SnTiO3 (space group P2_1/m) was studied in r2SCAN+rVV10 (remark: without LO-TO splitting), where its ω_max(Γ) equals 793 cm-1. Measurements on SnTiO3 (R-3) find a highest zone-centre phonon of 706 cm⁻¹ (powder, 300 K, Raman).